Computed values

SevenNet-0 (machine-learned potential) run on rhombohedral MgCdZn2O4 (R3m, rhombohedral), (0001) biaxial strain, ε = +1.5% finished: strain energy per atom = 3.448 meV atom⁻¹, average in-plane normal stress (+ tensile, − compressive) = 2.706 GPa
HSE06 run on rhombohedral As2FeAlO6 (R3m, rhombohedral) finished: magnetization M = 0.5 μB/atom
revPBE run on cubic Ni (Fm-3m, cubic) finished: single-crystal elastic constant C12 = 145.6 GPa, single-crystal elastic constant C44 = 121.8 GPa, highest spin magnetic moment among all atomic sites = 0.635 μB, Poisson's ratio (Voigt–Reuss–Hill average) = 0.291, polycrystalline longitudinal sound velocity = 5.855 km/s, transverse acoustic velocity vT in polycrystalline form = 3.180 km/s; vs measured: C12 150 GPa (10 MHz pulse-echo), C44 124 GPa (298 K), ordered moment 0.6 μB (for Ni, reduced to saturation at 0 K), Poisson's ratio 0.31 (polycrystal, 295 K), longitudinal speed of sound 5.63 km/s (polycrystal, 293 K), transverse speed of sound 3 km/s (isotropic)
WC run on fcc Ir (Fm-3m) finished: single-crystal elastic constant C44 = 277.4 GPa, Poisson's ratio (Voigt–Reuss–Hill average) = 0.240, polycrystalline longitudinal sound velocity = 5.577 km/s, transverse acoustic velocity vT in polycrystalline form = 3.263 km/s, elastic Debye temperature θD = 444.9 K; vs measured: C44 256 GPa (fcc, 298 K), Poisson's ratio 0.26 (fcc, 298 K, annealed), longitudinal speed of sound 5.38 km/s (298 K), transverse speed of sound 3050 m/s (fcc), Debye temperature 420 K (low-temperature value)
PBE+D3(BJ) run on trigonal ScInTe3 (P3m1, trigonal) finished: computed Eg = 0.3 eV
LAK run on TaNbRu2 (I4/mmm) finished: density of states within about 0.2 eV of the Fermi energy = 1.012 states/eV per atom, average vF = 4.200 10⁵ m/s
PBEsol run on TaSi2C3 (P3m1), -2.4% biaxial strain in the (0001) plane finished: volume per atom = 11 Å3/atom
PET-OMat-S (machine-learned potential) run on tetragonal BaSrW2O6 (P4/mmm, tetragonal) finished: single-crystal elastic constant C44 = 49.09 GPa
PBE+D4 run on trigonal GaAlAs2 (P3m1, trigonal), under 0.5 GPa finished: directional harmonic mean hole mass ⟨1/mh*⟩⁻¹ = 0.143 m_e
PBEsol run on tetragonal ScYAl2O6 (P4/mmm, tetragonal) finished: lowest optical phonon frequency at Γ (imaginary shown as negative) = -244.8 cm-1, average high-frequency dielectric constant = 5.545
LDA run on monoclinic Mo12Pt2AgAl (P2/m, monoclinic), (010) biaxial strain, ε = -1% finished: computed Eg = 0.0 eV
optB88-vdW run on monoclinic MoReSe4 (Cm, monoclinic) finished: volume per atom = 21 Å3/atom
PET-MAD-S 1.6 (machine-learned potential) run on W3MoO12 (Amm2), -2% uniaxial strain along [100] finished: strain energy per atom = 3.574 meV atom⁻¹, tension-positive uniaxial stress = -4.162 GPa
PET-MAD-S 1.6 (machine-learned potential) run on TiTaNbN3 (C2/m) finished: E_f = -1.4 eV atom⁻¹
PBEsol run on trigonal Mg3CuZn2O6 (P3m1, trigonal) finished: volume per atom = 12 Å3/atom
HSE06 run on monoclinic PbSnCl4 (C2/m, monoclinic) finished: computed Eg = 3.4 eV